First-principles data

We ran GGA-PBEsol on sodium triselenide (Na2Se3) in Cmc21, No. 36 and found that its calculated lowest direct band-gap energy E_dir is 0.656 eV.
When SnSi2O6 in C222, No. 21 (under 4 GPa) is calculated with GGA-PBE (remark: doubtful), the length of lattice vector b is 9.296 Å.
We ran DFT-LDA on Al2B3N5 in Cm, No. 8 and found that its calculated band gap is 2.43 eV.
We ran GGA-PBEsol on Na2CoAlO4 in C2/m, No. 12 (-2.4% uniaxial deformation along [001], cell otherwise fixed) and found that its calculated band gap is 1.10 eV.
When HfPtCl6 in P312, No. 149 (under 3 GPa) is calculated with PBE+D3(BJ), the N(E) within ~0.2 eV of E_F is 0.821 states/eV per atom.
When rock-salt lutetium monosulfide in Fm-3m, No. 225 (biaxially strained by -3% in the (110) plane, cell otherwise fixed) is calculated with AM05+SOC, the N(E) within ~0.2 eV of E_F is 0.367 states/eV per atom and the average v_F is 10.06 10⁵ m/s.
When CuGa5S8 in P-42m, No. 111 is calculated with r²SCAN (remark: doubtful: it includes the strain energy of another functional's geometry), the heat of formation is -0.78 eV atom⁻¹.
When Na3In2CoO6 in C2/m, No. 12 is calculated with r²SCAN, the electron band mass is 3.68 m_0.
When jadeite (NaAlSi2O6) in C2/c (-1.5% biaxial strain in the (001) plane) is calculated with PET-OMat-S+D3(BJ) (machine-learned potential), the strain energy per atom is 3.886 meV/atom and the average in-plane normal stress (+ tensile, − compressive) is -4.243 GPa.
When Se in P21/c (-1.5% biaxial strain in the (001) plane) is calculated with r2SCAN+rVV10, the calculated band gap is 1.41 eV. Experimentally, unstrained Se (P21/c) has an optical gap of 2.2 eV (300 K, optical transmission).
When PdFePt3Ni3 in P-4m2, No. 115 is calculated with PET-OMat-S (machine-learned potential), the isotropic shear modulus μ (Hill approximation) is 77.16 GPa, the VRH Young's modulus is 204.2 GPa, the elastic stiffness constant C11 is 256.2 GPa, the elastic stiffness constant C12 is 169.7 GPa, the elastic stiffness constant C13 is 153.2 GPa and the elastic stiffness constant C33 is 269.4 GPa.
We ran GGA-PBEsol on YSc2AlN4 in I-4m2 (-1.5% biaxial strain in the (001) plane) (remark: doubtful: the gap is so narrow that the bands may be inverted) and found that its orientationally averaged effective hole mass (harmonic average) is 0.264 m_0.